Computed values

Formula; Space group; Case; Functional; Volume [Å³ per atom]; measured
Br6 Na3 Sc1; No. 14; -; r2SCAN+rVV10; 27; Br6 Na3 Sc1 (P-31c): volume = 29.78 Å³/atom (diffraction)
O6 Os1 Ru1 Sr1; No. 149; -; r2SCAN; 14; -
As2 Cu2 K1 La1; No. 164; -; LDA; 22; -
Pd3 Rb2 S4; No. 70; -; r2SCAN+rVV10; 24; -
Ca1 F4 Li2; No. 63; -; r2SCAN; 10; -
Cs2 F9 Sb1 Tl4; No. 8; -; r2SCAN+rVV10; 21; -
As4 Be4 K3; No. 187; -; r2SCAN; 24; -
Co1 P1 Ru1; No. 216; -; LDA; 12; -
Ru4Ir3B3; P63mc; -; r2SCAN; 12; -
Cu3W2Re2O12; C2/m; -; r2SCAN; 11; -
Gd1 Li1 O8 W2; No. 13; -; HSE06; 12; -
Hf1 Pt2 Si1; No. 194; -; r2SCAN; 16; -
Pd3 Sb4 Sm3; No. 220; -; r2SCAN; 24; -
RbLi2BP2; I4/mmm; -; LAK; 22; -
Al1 O4 P1; No. 4; -; r2SCAN; 15; Al1 O4 P1 (P3121): volume = 12.86 Å³/atom (diffraction)
CsCl-type NdHg; -; -; r2SCAN; 28; volume = 26.98 Å³/atom (diffraction)
B1 O4 V1; No. 82; non-spin-polarized; r2SCAN+U; 14; -
Be1 Fe2 Hf1; No. 139; -; r2SCAN; 13; -
Cl6 Cs2 K1 Y1; No. 225; -; PBE; 36; -
Ca1 Na1 P1; No. 189; -; r2SCANh; 23; -
Au1 Rb1 Se3; No. 15; -; r2SCAN; 31; -
B2 Hf1 O6 Sr1; No. 148; -; r2SCAN+U; 12; -
Ag3 Ca2 Pb1; No. 191; -; r2SCAN; 25; -
Li4 O12 Pd5; No. 15; -; PBE0; 11; -
LuNi2Al3; P6/mmm; -; r2SCAN; 15; -
B1 Mn3 Sn1; No. 221; -; r2SCAN; 14; -
Ge2 La1 Rh2 Ru1; No. 65; -; r2SCAN; 17; -
Cs3Ru2I9; R3m; -; r2SCAN+rVV10; 39; -
Pt3 Si1 Y2; No. 14; non-spin-polarized; r2SCAN; 19; -
Al2 Ir1 Pt1; No. 123; -; r2SCAN; 14; -
Ba1 Cl6 Cu2; No. 4; -; r2SCAN+rVV10; 26; -
Li1 Pt2; No. 225; -; r2SCAN; 14; Li1 Pt2 (Fd-3m): volume = 18.29 Å³/atom (diffraction)